Simulation summary

Crystal & Space group & System & Method & Result & experimental value \\
\hline
Cs4CuO3 & Cmcm & - & DFT (r2SCAN) & E$_{f}$ -0.98 eV atom⁻¹ & - \\
Li1 O1 Rb1 & Pnma & - & r²SCAN+rVV10 & shear modulus of elasticity 15 GPa; Young's modulus 41 GPa & - \\
O2 Th1 & P$\bar{6}$2m & - & r²SCAN+rVV10 & computed direct band gap 2.85 eV & O2 Th1 (Fm-3m): band gap = 5.75 eV \\
F6 Rb2 Si1 & Fm$\bar{3}$m & - & r²SCAN+rVV10 & mass per unit volume 3.64 g/cm³; energy above the convex hull of competing phases -83 meV per atom; energy of cohesion 4.77 eV atom⁻¹ & density = 3.332 g/cm³ (293 K) \\
I1 Rb2 Sb1 Sr1 & P4/nmm & - & optB86b-vdW & volume 47.1 Å3/atom & - \\
As1 Br4 Ge1 H3 & P1 & - & r²SCAN+D4 & total magnetic moment per atom 0.00 μB per atom & - \\
B3 Fe1 Mo1 & Cmcm & - & DFT (r2SCAN) & mass per unit volume 7.26 g/cm³; energy above the convex hull of competing phases 77 meV per atom; energy of cohesion 6.07 eV atom⁻¹; density of states at the Fermi level 0.27 per eV per atom & - \\
Fe2 Ni1 S2 & C2 & - & r²SCAN+rVV10 & maximum atomic magnetic moment μ$_{max}$ 2.94 μB; saturation magnetization 0.00 T; spin polarization ratio at the Fermi energy (absolute value) 0.0 %; energy change from FM to the most stable non-FM ordering -105 meV per magnetic atom & - \\
Ga1 Pt4 Sc1 & P4/mmm & - & DFT (r2SCAN) & shear modulus of elasticity 83.3 GPa; Young's modulus 221 GPa & - \\
B1 K1 O2 & R3 & - & DFT-PBE & computed direct band gap 3.34 eV & - \\
Fe1 Mo1 O5 & Cm & - & DFT (r2SCAN) & total magnetic moment per atom 0.00 μB per atom & - \\
As3 Ge1 Rb1 Si2 & Cmc2$_{1}$ & - & hybrid DFT (HSE06) & computed direct band gap 1.62 eV & - \\
Se & Pm$\bar{3}$m & - & DFT-PBE & E$_{f}$ 0.18 eV atom⁻¹ & Se (amorphous, vitreous): formation enthalpy = 5 kJ/mol (298 K) \\
Be2 Co2 Pt1 & I4/mmm & transition: Curie & DFT (r2SCAN) & magnetic disordering energy 193 meV per spin; ratio of spin-disordered to spin-ordered local moment magnitude 88 %; change in pressure from ordered to disordered local moments 1.3 GPa & - \\
wurtzite AlN & P63mc & - & r²SCANh & volume 10.3 Å3/atom & volume = 10.43 Å³/atom (diffraction) \\
Sc2CoBe2 & Immm & - & DFT (r2SCAN) & shear modulus of elasticity 48 GPa; Young's modulus 124 GPa & - \\